compound & space group & case & method & remark & result & measured \\
\hline
rhombohedral ordered Zr$_{0.5}$Ti$_{0.5}$N & R$\bar{3}$m & [11$\bar{2}$0] axis strained uniaxially by -1.2% & PBEsol & - & computed band gap 0.00 eV & - \\
orthorhombic ordered Ba$_{0.5}$Sr$_{0.5}$Hf$_{0.5}$Zr$_{0.5}$O$_{3}$ & Pmmm & [001] axis strained uniaxially by +0.5% & B3LYP & - & computed band gap 5.32 eV & - \\
monoclinic ordered GeS$_{0.5}$Se$_{0.25}$Te$_{0.25}$ & Cm & [001] axis strained uniaxially by -1.5% & PBEsol & doubtful: the gap is so narrow that the bands may be inverted & hole mass (harmonic mean over directions) 0.465 m_e & - \\
trigonal Mg$_{2}$HgO$_{3}$ & P$\bar{3}$m1 & - & LDA (VWN) & - & computed band gap 0.76 eV & - \\
tetragonal ordered Mg$_{0.5}$Zn$_{0.5}$O & P$\bar{4}$m2 & shear strain of +5.4% between the [110] and [001] directions & PET-OMat-S (machine-learned potential) & without LO-TO splitting & highest zone-center phonon frequency 592 cm⁻¹ & - \\
cubic MgTi$_{2}$O$_{4}$ & - & - & PBE+D2 & - & volume 10.8 Å³ per atom & - \\
monoclinic Si$_{6}$C$_{5}$Ge & Cm & shear strain of +4.5% between the [100] and [010] directions & PBE+D3 & - & density of states within about 0.4 eV of the Fermi level 0.084 states/eV per atom & - \\
cubic Ba$_{3}$GeSe$_{4}$ & Pm$\bar{3}$m & - & PBEsol & - & volume 32.6 Å³ per atom & - \\
trigonal MnCoAsCl & P3m1 & P = 4 GPa & PBEsol & - & net magnetic moment 0.62 μB per atom & - \\
tetragonal Ga$_{2}$AlSb$_{3}$ & I$\bar{4}$m2 & - & PBEsol & - & volume 28.8 Å³ per atom & - \\
Hf2ZrGeO8 & Amm2 & - & mBJ & - & computed band gap 3.88 eV & - \\
rhombohedral CrMoN$_{2}$ & R$\bar{3}$m & - & LDA & not the ground state & density of states within about 0.2 eV of the Fermi level 0.711 states/eV per atom; mean Fermi velocity 3.442 10⁵ m/s; spin polarisation near the Fermi level 38.83 %; largest spin moment on one atom 2.299 μB & - \\
L10 NiPt & P4/mmm & alternating spin-up and spin-down (110) planes & r²SCAN & doubtful: it includes the strain energy of another functional's geometry & energy relative to the ferromagnetic start 65.96 meV per Ni atom & - \\
rhombohedral Ge$_{7}$C$_{5}$ & R3 & - & r²SCAN & - & density 5.741 g/cm³; mean distance to the nearest neighbour 1.860 Å; lattice constant a 5.797 Å; lattice constant c 16.95 Å; mean distance from the C site to its 4 nearest neighbours 1.939 Å & - \\
In5P2As3 & Imm2 & - & PBEsol & - & volume 27.1 Å³ per atom & - \\
rhombohedral ordered MgS$_{0.6}$Te$_{0.4}$ & R3m & - & r²SCAN & - & lowest optical phonon at the zone centre (negative if imaginary) 30.49 cm⁻¹ & - \\
trigonal NbMo$_{5}$N$_{6}$ & P$\bar{3}$m1 & - & PBE & - & volume 10.2 Å³ per atom & - \\
tetragonal Fe$_{5}$PtNi$_{4}$ & P4/mmm & - & r²SCAN & - & net magnetic moment 1.75 μB per atom & - \\
cubic Ni$_{3}$AlC & Pm$\bar{3}$m & - & PET-OMat-S (machine-learned potential) & - & formation energy -0.19 eV per atom & - \\
trigonal HfSnS$_{3}$Se & P3m1 & +2.4% strain along [1$\bar{1}$00], no Poisson relaxation & rev-vdW-DF2 & - & mean electron effective mass 0.47 electron masses & - \\
wurtzite cadmium(II) sulfide & - & - & HSE06 & - & computed band gap 2.30 eV & band gap = 2.5 eV (298 K) \\
monoclinic ordered YSc$_{0.5}$Ga$_{0.5}$N$_{2}$ & P2/m & - & PBEsol & - & mean distance from the Ga site to its 6 nearest neighbours 2.271 Å & - \\
anatase (titania) & - & (001) in-plane biaxial strain of +2%, no out-of-plane cell relaxation & PBEsol & - & computed smallest direct gap 2.315 eV & unstrained TiO2 (anatase, I41/amd): smallest direct gap = 3.5 eV \\
TiTaAl2 & Pmmm & at 6 GPa & PBEsol & - & density of states within about 0.2 eV of the Fermi level 0.633 states/eV per atom; mean Fermi velocity 4.205 10⁵ m/s & - \\
rhombohedral ordered ScCl$_{1.5}$Br$_{1.5}$ & R3 & - & SevenNet-0+D3(BJ) (machine-learned potential) & - & volume 27.5 Å³ per atom & - \\
orthorhombic SrRuPt & Imma & in the SrFePt lattice & PBEsol & - & mean distance to the nearest neighbour 2.789 Å; mean distance from the Ru site to its 6 nearest neighbours 2.660 Å & - \\
trigonal EuSiSb$_{2}$ & P3m1 & - & PBEsol & doubtful & density of states within about 0.2 eV of the Fermi level 0.873 states/eV per atom; spin polarisation near the Fermi level 32.67 % & - \\
monoclinic GaBSb$_{2}$ & Cm & - & PBE & - & volume 20.5 Å³ per atom & - \\
rhombohedral niobium(IV) telluride & R3m & in the MoTe$_{2}$ lattice & r2SCAN+rVV10 & without LO-TO splitting & highest zone-center phonon frequency 272 cm⁻¹ & unstrained NbTe2 (monoclinic distorted 1T, C2/m): highest zone-centre phonon = 254.1 cm⁻¹ (Raman spectroscopy) \\
α-cristobalite silicon dioxide & P4$_{1}$2$_{1}$2 & [001] axis strained uniaxially by -1.5% & PBE & - & mean electronic relative permittivity 2.241 & unstrained SiO2 (P41212): electronic permittivity = 2.21 (in the basal plane) \\
monoclinic ordered Sn$_{0.25}$Si$_{0.25}$Ge$_{0.5}$ & Cm & [100] axis strained uniaxially by +1% & PBE & - & energy relative to the unstrained cell 0.855 meV/atom; uniaxial stress, positive in tension 1.047 GPa & - \\
TaSnTe$_{4}$ & - & 2D slab, +1% in-plane biaxial strain & PBEsol & - & mean distance to the nearest neighbour 2.808 Å; height between the outermost atoms 3.438 Å; shortest distance from Sn to its first shell of neighbours 2.971 Å; longest distance from Sn to its first shell of neighbours 3.024 Å & - \\